Calculated properties

AgBaLaTeO6 (F-43m) was studied in DFT (PBE), where its V/N equals 15.0 A^3/atom.

ordered GeS0.5Se0.5 (Pmn2_1, no. 31) was studied in DFT-LDA (remark: without LO-TO splitting), where its highest optical phonon frequency at Γ equals 292 1/cm.

rutile TiO2 (P4_2/mnm, no. 136) ((001) biaxial strain, ε = -0.75%) was studied in DFT (PBE), where its V/N equals 10.6 A^3/atom. Experimentally, unstrained TiO2 (P42/mnm) has a volume of 10.41 Å³/atom (diffraction).

Al2 B3 Sb5 (C2, no. 5) was studied in MACE-MPA-0 (machine-learned potential) (remark: without LO-TO splitting), where its highest optical phonon frequency at Γ equals 432 1/cm.